{"compound": "HfSe3", "space_group": "P21/m, monoclinic", "system": "-2% biaxial strain in the (001) plane", "method": "r2SCAN+D3(BJ)", "calculated minimum direct energy gap [eV]": 0.562}
{"compound": "C5H8F4N2O", "space_group": "C2/c, monoclinic", "system": "at 2 GPa", "method": "DD-RSH-CAM", "calculated minimum direct energy gap [eV]": 9.837}
{"compound": "Mg2GeO4", "space_group": "Fd-3m", "system": "at 7.5 GPa", "method": "DD-RSH-CAM", "calculated minimum direct energy gap [eV]": 7.620, "measured": "Mg2GeO4 (spinel, Fd-3m): optical gap 5.1 eV (film, spectroscopic ellipsometry)"}
{"compound": "Hg2Zn3S2Se3", "space_group": "Imm2, orthorhombic", "method": "WC", "calculated minimum direct energy gap [eV]": 0.252}
{"compound": "La2Te2S", "space_group": "R-3m", "method": "PBE0-1/3", "calculated minimum direct energy gap [eV]": 2.984}
{"compound": "Sn2SeTe", "space_group": "Pmn21", "method": "HSE06", "calculated minimum direct energy gap [eV]": 1.169}
{"compound": "SrO", "space_group": "P63/mmc, hexagonal", "system": "+2% biaxial strain in the (11-20) plane, other dimensions held", "method": "TASK", "calculated minimum direct energy gap [eV]": 4.992, "measured": "SrO (Fm-3m): smallest direct gap 5.79 eV (at X, at an unstated temperature, by optical measurements, on a single crystal)"}
{"compound": "ZrSnS4", "space_group": "P-4m2, tetragonal", "method": "TPSS", "calculated minimum direct energy gap [eV]": 1.051}
{"compound": "Sc2Sb2Se3Te3", "space_group": "Pm, monoclinic", "system": "at 4 GPa", "method": "PBEsol", "calculated minimum direct energy gap [eV]": 0.290}
{"compound": "CsKLiSb", "space_group": "P21/m, monoclinic", "system": "on the lattice of CsRbLiSb", "method": "DD-r2SCANH", "calculated minimum direct energy gap [eV]": 2.161}
{"compound": "MgHg2Pb2Se5", "space_group": "I-4m2", "method": "GW (G0W0 from PBEsol)", "calculated minimum direct energy gap [eV]": 1.297}
{"compound": "C7H11NO4", "space_group": "P21, monoclinic", "system": "at 4 GPa", "method": "r2SCAN+rVV10", "calculated minimum direct energy gap [eV]": 4.794}
{"compound": "Na5HF4", "space_group": "C2/m, monoclinic", "system": "+1% biaxial strain in the (010) plane, other dimensions held", "method": "PBEsol", "calculated minimum direct energy gap [eV]": 5.079}
{"compound": "C6H10Cl4N4Pt", "space_group": "P-1, triclinic", "system": "at 3 GPa", "method": "r2SCAN+D3(BJ)-ATM", "calculated minimum direct energy gap [eV]": 2.753}
{"compound": "C6H8Cl2N2Pd", "space_group": "P2/c, monoclinic", "system": "+2% biaxial strain in the (010) plane, other dimensions held", "method": "HSE06", "calculated minimum direct energy gap [eV]": 3.042}
{"compound": "TiSn2S5Se", "space_group": "Cm, monoclinic", "method": "LDA", "remark": "doubtful: the gap is so narrow that the bands may be crossed or inverted", "calculated minimum direct energy gap [eV]": 0.472}
{"compound": "W2Mo2SeTe7", "space_group": "P3m1, trigonal", "system": "-1% uniaxial strain along [1-100]", "method": "evGW0@PBEsol", "calculated minimum direct energy gap [eV]": 0.983}
{"compound": "Y2Ag2ZrTiS8", "space_group": "C2/m, monoclinic", "method": "SCAN0", "calculated minimum direct energy gap [eV]": 2.024}
{"compound": "Ga2B4As3Sb3", "space_group": "P3m1", "method": "B3PW91", "calculated minimum direct energy gap [eV]": 1.276}
{"compound": "GaAlN2", "space_group": "Cm", "system": "-2.4% biaxial strain in the (001) plane, other dimensions held", "method": "LDA", "calculated minimum direct energy gap [eV]": 3.443}
{"compound": "CO2-III", "system": "at 8 GPa", "method": "HISS", "calculated minimum direct energy gap [eV]": 10.21, "harmonic average of the effective mass of holes over crystal directions [m_e]": 1.816}
{"compound": "CH3N3O2Se", "space_group": "P-1, triclinic", "system": "at 2 GPa", "method": "DSH", "calculated minimum direct energy gap [eV]": 7.014}
{"compound": "orthorhombic Sb2O3", "space_group": "Pccn, orthorhombic", "method": "revTPSS", "calculated minimum direct energy gap [eV]": 1.910, "measured": "optical gap 3.3 eV (orthorhombic)"}
{"compound": "In2ScBN4", "space_group": "R3m, rhombohedral", "system": "on the lattice of In2AlBN4", "method": "AM05", "calculated minimum direct energy gap [eV]": 1.260}